Calculations on AlAs (space group P63/mmc) with r²SCAN yield an average DOS within approximately ±0.2 eV of the Fermi level of 0.146 states/eV per atom. With LDA, we obtain for NbSSe (space group P6$_{3}$mc) an average DOS within approximately ±0.2 eV of the Fermi level of 0.923 states/eV per atom. With rev-vdW-DF2, we obtain for B2 PtAl an average DOS within approximately ±0.2 eV of the Fermi level of 0.332 states/eV per atom and an average electron speed at the Fermi level of 10.14 10⁵ m/s. Calculations on RuIrCo$_{2}$ (space group C2/m) (uniaxially strained by +1.6% along [010]) with GGA-PBEsol yield an average DOS within approximately ±0.2 eV of the Fermi level of 1.462 states/eV per atom, an average electron speed at the Fermi level of 3.274 10⁵ m/s, a near-E$_{F}$ spin polarization of -8.91 % and a maximum spin magnetic moment on a single atom of 1.293 μ_B. Calculations on HfTaAlC (space group P-3m1) with GGA-PBE yield an average DOS within approximately ±0.2 eV of the Fermi level of 0.308 states/eV per atom. With optB88-vdW, we obtain for TaMoIr$_{2}$ (space group P4/mmm) an average DOS within approximately ±0.2 eV of the Fermi level of 0.712 states/eV per atom and an average electron speed at the Fermi level of 5.717 10⁵ m/s. With GGA-PBEsol, we obtain for Hf2NbTi2C5 (space group Imm2) (+2% biaxial strain in the (001) plane) an average DOS within approximately ±0.2 eV of the Fermi level of 0.231 states/eV per atom, an elastic strain energy of 15.86 meV/atom and an average in-plane stress (tensile positive) of 11.18 GPa. With GGA-PBE, we obtain for PdNi4 (space group R-3m) (spins ferromagnetic) an average DOS within approximately ±0.2 eV of the Fermi level of 1.609 states/eV per atom, a near-E$_{F}$ spin polarization of -77.00 % and a maximum spin magnetic moment on a single atom of 0.682 μ_B. With GGA-PBE, we obtain for NbTi (space group Pm-3m) an average DOS within approximately ±0.2 eV of the Fermi level of 2.050 states/eV per atom and an average electron speed at the Fermi level of 3.730 10⁵ m/s. With WC, we obtain for Mo$_{2}$RhNiAl$_{4}$ (space group R-3m) (pressurized to 12 GPa) an average DOS within approximately ±0.2 eV of the Fermi level of 1.041 states/eV per atom. With GGA-PBEsol, we obtain for NbReS$_{2}$Se$_{2}$ (space group P-6m2) an average DOS within approximately ±0.2 eV of the Fermi level of 0.666 states/eV per atom, a near-E$_{F}$ spin polarization of 18.66 % and a maximum spin magnetic moment on a single atom of 0.375 μ_B. Calculations on rocksalt zirconium mononitride (space group Fm-3m) (pressurized to 7.5 GPa) with r²SCAN yield an average DOS within approximately ±0.2 eV of the Fermi level of 0.317 states/eV per atom, an average electron speed at the Fermi level of 10.64 10⁵ m/s, an unscreened plasma energy averaged over polarisation directions of 9.094 eV and an orientationally averaged ρλ figure of merit of 6.558 10⁻¹⁶ Ω m². In the lab, ZrN (Fm-3m) shows a plasma energy of 8.07 eV (film, 295 K, Drude-Lorentz fit to published optical spectra).